r2SCAN predicts that LiBSnO₄ (I4̄) has a calculated electronic band gap of 3.4 eV.
PBEsol predicts that Ta₃HfC₄ (Pm3̄m) (remark: doubtful) has a ΔE_mix vs. Fm3̄m TaC and Fm3̄m HfC of -24.58 meV per atom.
PBEsol gives MoTaN₂ (P6₃/mmc) a lowest optical phonon frequency at Γ (imaginary shown as negative) of 114.0 cm-1.
SevenNet-l3i5 (machine-learned potential) gives breithauptite (NiSb) (remark: without LO-TO splitting) a highest optical phonon frequency at Γ of 234 cm-1.
r2SCAN gives wurtzite SiGe (P6₃mc) (+2.4% biaxial strain parallel to (0001)) a calculated electronic band gap of 0.3 eV. As measured, Si0.5Ge0.5 (alloy, amorphous) has an optical gap of 1.45 eV (film, hydrogenated a-Si,Ge:H, about 50 at.% Ge, glow discharge, Tauc plot).
LDA gives GaAu₂Hf (Fm3̄m) a DOS within ~0.2 eV of E_F of 0.340 states/eV per atom and an average Fermi velocity of 7.976 10⁵ m/s.
r2SCAN predicts that rock-salt BaTe (Fm-3m) (+2% biaxial strain in the (001) plane) has a harmonic mean of the directional hole effective masses of 0.445 m_0, a strain energy of 7.846 meV per atom and a mean in-plane stress σ_∥ (positive = tensile) of 1.397 GPa.
PBEsol gives NaSbTe2 (R-3m) a ρ of 5.367 g/cc, an average nearest-neighbor distance ⟨d_NN⟩ of 3.101 Å, an a of 4.356 Å, a cell parameter along the c axis of 22.59 Å and an average of the 6 shortest interatomic distances from the Na site of 3.228 Å. When NaSbTe2 (cubic, Fm-3m) is measured, the density is 5.24 g/cm³ (calculated from lattice parameters; quenched, metastable).
HSE06@PBE predicts that vacancy-ordered double perovskite SnCs₂Cl₆ (-1% biaxial strain parallel to (001)) has a calculated electronic band gap of 4.0 eV. As measured, unstrained SnCs2Cl6 (Fm-3m) has an optical gap of 4.66 eV (diffuse reflectance).
GW (G0W0 from LDA) predicts that B3 AlP (+1% strain applied along the [001] axis) has a calculated lowest direct band-gap energy E_dir of 3.925 eV. When unstrained AlP (zincblende, F-43m) is measured, the smallest direct gap is 3.62 eV (300 K, excitonic gap, photoluminescence).
HSE06@PBE gives SiSn (P6̄m2) (remark: doubtful: the step to a band edge, which was taken from another method's bands, may not hold here) a calculated electronic band gap of 0.6 eV.
r2SCAN gives rock-salt ScP (Fm-3m) a volume of 19 Å³/atom. As measured, it has a volume of 18.74 Å³/atom (diffraction).
PBEsol predicts that fcc Cu (+2.25% biaxial strain parallel to (001)) has a volume of 11 Å³/atom. Experiment gives unstrained Cu (Fm-3m) a volume of 11.50 Å³/atom (diffraction).
MACE-MPA-0 (machine-learned potential) gives zincblende CdSe (-1.6% strain applied along the [001] axis) a strain energy of 0.445 meV per atom and a uniaxial stress (+ tensile, − compressive) of -0.288 GPa.
PBEsol gives NbTaN2 (P-3m1) (on the lattice of HfTaN2) an in-plane ρ_0 × λ (⊥ c) of 13.27 10⁻¹⁶ Ω m² and a c-axis resistivity–mean free path product of 16.91 10⁻¹⁶ Ω m².
PBEsol gives ZnBeSeTe (P3m1) an electron band mass of 0.15 m_0.
PET-OMAD-S (machine-learned potential) predicts that Ru3Pd (Pm-3m) has a volume of 14 Å³/atom.
PBEsol predicts that A15 Nb3Sn (Pm-3n) (remark: doubtful) has a DOS within ~0.4 eV of E_F of 1.064 states/eV per atom.
PET-OMAD-S (machine-learned potential) gives half-Heusler SnNiHf (F4̄3m) (+3.6% biaxial strain parallel to (001)) a strain energy of 36.68 meV per atom and a mean in-plane stress σ_∥ (positive = tensile) of 8.424 GPa.
PBEsol predicts that Al₂GaN₂As (I4̄m2) has a bulk modulus of 133 GPa.
PBEsol predicts that LaKS₂ (R3̄m) (at p = 3 GPa) has a relative volume change of -6.275 %.
PBEsol gives VZrTiN3 (I4mm) a volume of 10 Å³/atom.
PBE gives MoTiC (I4₁md) an E_form of -0.4 eV/atom.
PBEsol predicts that AlB2-type NbB₂ (P6/mmm) has an a of 3.094 Å, a cell parameter along the c axis of 3.290 Å, a ρ of 6.970 g/cc, an average nearest-neighbor distance ⟨d_NN⟩ of 2.001 Å and an average nearest-neighbor distance around Nb (CN = 12) of 2.429 Å. In experiments on NbB2 (P6/mmm), a = 3.1, c = 3.3 Å (hexagonal) and the density is 7000 kg/m³ (hexagonal).
PBE+D2 gives cubic BAs (F-43m) (-2.4% biaxial strain in the (111) plane) a harmonic mean of the directional hole effective masses of 0.241 m_0, a strain energy of 18.81 meV per atom and a mean in-plane stress σ_∥ (positive = tensile) of -9.559 GPa.
HSE06@PBE gives rocksalt CsCl a calculated electronic band gap of 6.3 eV. When CsCl (Pm-3m) is measured, the band gap is 8.3 eV.
mBJ predicts that 3C-SiC (F-43m) (+2% uniaxial strain along [001]) has an electron band mass of 0.32 m_0. Experimentally, unstrained SiC (zincblende, F-43m) has an electron mass of 0.31 m_e.
RPBE+D3(BJ) gives wurtzite AlN (P63mc) (+1% biaxial strain in the (0001) plane) a calculated electronic band gap of 4.3 eV. In experiments on unstrained AlN (2H, P63mc), the band gap is 6.2 eV (300 K).
HSE06@PBE predicts that NbLiO₂ (P6₃/mmc) (-0.75% biaxial strain parallel to (0001)) has a calculated lowest direct band-gap energy E_dir of 2.489 eV.
PBE predicts that ZB InP has a calculated electronic band gap of 0.4 eV. As measured, it has a band gap of 1.35 eV (sphalerite, at Γ).
r2SCAN predicts that CaCu5-type Cu₅Y (P6/mmm) has a volume of 15 Å³/atom. Experimentally, Cu5Y (P6/mmm) has a volume of 14.76 Å³/atom (diffraction).
r2SCAN predicts that WVCP (R3m) has an E_form of -0.3 eV/atom.